DFT results

We ran DFT (LDA) on Sr2Ge (Fm-3m) (-0.5% uniaxial strain along [111]) and found that its theoretical minimum direct band gap is 0.197 eV. When monoclinic ordered Sc0.5In0.5N (C2/m, monoclinic) (+2.4% uniaxial strain along [001], other dimensions held) is calculated with DFT-PBEsol, the elastic strain energy is 6.623 meV per atom and the stress along the uniaxial loading direction (positive for tension) is 7.660 GPa. When orthorhombic WHfSi2 (Imm2, orthorhombic) is calculated with DFT-HSE06, the theoretical band gap is 0.00 eV. When 2H-Si0.5Ge0.5 (at 1.5 GPa) is calculated with ωB97X, the theoretical minimum direct band gap is 5.508 eV. Experiment gives SiC (R3m) a volume of 10.33 Å³/atom (diffraction). When trigonal SiC (silicon carbide) (P3m1, trigonal) is calculated with DFT (LDA), the mean atomic volume is 10.2 Å³/atom. We ran DFT-PBEsol on Ca6Ge2O (Fm-3m) (remark: without LO-TO splitting) and found that its highest Γ-point phonon frequency is 353 cm^-1. When HfRuCuSi2 (I-4m2) is calculated with HISS, the theoretical band gap is 0.00 eV. When orthorhombic NiCuAl (Imm2, orthorhombic) is calculated with optPBE-vdW, the DOS within ~0.2 eV of EF is 0.472 states/eV per atom, the Fermi velocity averaged over the Fermi surface is 6.270 10⁵ m/s, the isotropically averaged Drude plasma energy is 6.899 eV and the ρ × λ (directional average) is 7.289 10⁻¹⁶ Ω m². When rhombohedral Li2HfI6 (R-3, rhombohedral) is calculated with r²SCAN+rVV10+SOC, the theoretical band gap is 2.04 eV. We ran rVV10 on orthorhombic Ta2NbVS8 (Pmm2, orthorhombic) and found that its DOS within ~0.4 eV of EF is 0.538 states/eV per atom, its modulus of rigidity (Hill average) is 24.99 GPa, its modulus of elasticity (Hill average) is 64.58 GPa, its max. atomic spin moment ms is 1.113 Bohr magnetons and its Voigt-Reuss-Hill Poisson ratio ν_VRH is 0.292. We ran MACE-MPA-0 (machine-learned potential) on tetragonal CdHg2Zn2S5 (I-4m2, tetragonal) and found that its C44 is 28.55 GPa, its Voigt-Reuss-Hill Poisson ratio ν_VRH is 0.342, its speed of sound (longitudinal, polycrystalline) is 3.867 km s⁻¹, its transverse elastic wave velocity in the polycrystal is 1.897 km s⁻¹ and its θD from the mean sound velocity is 220.0 K. When monoclinic Zn3CdO2S2 (C2, monoclinic) (+2% biaxial strain in the (001) plane) is calculated with DFT-r2SCAN, the lattice parameter a is 11.36 Å, the lattice parameter b is 5.152 Å, the cell parameter along the c axis is 5.008 Å, the density is 5.068 g/cm^3, the mean NN distance is 2.110 Å and the shortest center-to-vertex distance in the Cd coordination polyhedron is 2.225 Å. We ran DFT-HSE06 on Y2HfZn3 (C2/m) and found that its mean atomic volume is 21.2 Å³/atom. When HgZn3S2Se2 (Pm) is calculated with DFT-r2SCAN (remark: without LO-TO splitting), the highest Γ-point phonon frequency is 319 cm^-1. We ran DFT-r2SCAN on rhombohedral RaSrSTe (R3m, rhombohedral) (+3% uniaxial strain along [0001]) and found that its lattice parameter a is 4.644 Å, its cell parameter along the c axis is 23.95 Å, its density is 5.269 g/cm^3, its mean NN distance is 3.250 Å, its shortest center-to-vertex distance in the Sr coordination polyhedron is 3.170 Å and its distance from strontium to the furthest atom in its first coordination sphere is 3.342 Å. We ran DFT-HSE06 on tetragonal Ga2STe2 (I41md, tetragonal) (on the lattice of In2STe2) and found that its theoretical band gap is 1.21 eV. We ran PET-OMat-S (machine-learned potential) on rhombohedral Mg2ZnBe3As3H3 (R3, rhombohedral) (remark: doubtful: the cell and its end members may not have kept one structure) and found that its mixing enthalpy with respect to P3m1 MgBeAsH and P3m1 ZnBeAsH is 1.915 meV per atom. We ran r²SCAN+D3(BJ) on LiNCO (Cmcm) and found that its wavenumber of the lowest-lying optical phonon at the Brillouin zone centre (negative if imaginary) is 80.99 cm^-1. When cubic RhPdCuAl (F-43m, cubic) (+3% biaxial strain in the (111) plane) is calculated with PET-OMAD-S (machine-learned potential) (remark: without LO-TO splitting), the highest Γ-point phonon frequency is 309 cm^-1. When orthorhombic MoAl (Pmma, orthorhombic) is calculated with DFT-HSE06, the formation energy is -0.11 eV per atom. We ran DFT-PBEsol on ReO3-type calcium hexafluorozirconate (+2.4% biaxial strain in the (001) plane, other dimensions held) and found that its elastic strain energy is 10.24 meV per atom and its mean biaxial stress (tension positive) is 3.251 GPa. We ran HISS on ReIn (P6/mmm) and found that its wavenumber of the lowest-lying optical phonon at the Brillouin zone centre (negative if imaginary) is 59.07 cm^-1. We ran DFT-r2SCAN on monoclinic ScMo5 (C2/m, monoclinic) and found that its shortest center-to-vertex distance in the Sc coordination polyhedron is 2.825 Å and its distance from scandium to the furthest atom in its first coordination sphere is 3.183 Å. In experiments on HgBi2S4 (C2/m), the band gap is 1.41 eV (powder, diffuse reflectance). When grumiplucite (HgBi2S4) is calculated with r²SCAN50, the theoretical band gap is 4.17 eV. We ran vdW-DF-cx on ScAuO2 (R-3m) and found that its effective mass of electrons is 0.62 m_0. We ran optB88-vdW on trigonal ReVS3Te (P3m1, trigonal) and found that its mean atomic volume is 20.1 Å³/atom. When tetragonal WFe2ScN (P4/mmm, tetragonal) is calculated with optB88-vdW, the magnetic moment is 0.00 μB per atom. Experiment gives Cu3V2O8 (P-1) a volume of 11.98 Å³/atom (diffraction). We ran HISS on triclinic Cu3V2O8 (copper(II) orthovanadate) (P-1, triclinic) and found that its mean atomic volume is 12.1 Å³/atom. When monoclinic Cs2SrMg2S4 (C2/m, monoclinic) (-0.8% biaxial strain in the (001) plane) is calculated with MACE-MPA-0+D3(BJ) (machine-learned potential) (remark: without LO-TO splitting), the highest Γ-point phonon frequency is 361 cm^-1. When orthorhombic B4PAs2Sb (Pmm2, orthorhombic) is calculated with ωB97X, the theoretical minimum direct band gap is 5.969 eV. We ran DFT-PBEsol on cubic LaYCuZn (F-43m, cubic) (on the lattice of LaYAgZn) (remark: without LO-TO splitting) and found that its highest Γ-point phonon frequency is 123 cm^-1. We ran DFT-PBEsol on monoclinic MgCdZn2Te2S2 (Cm, monoclinic) (remark: doubtful) and found that its low-frequency dielectric constant is 10.3.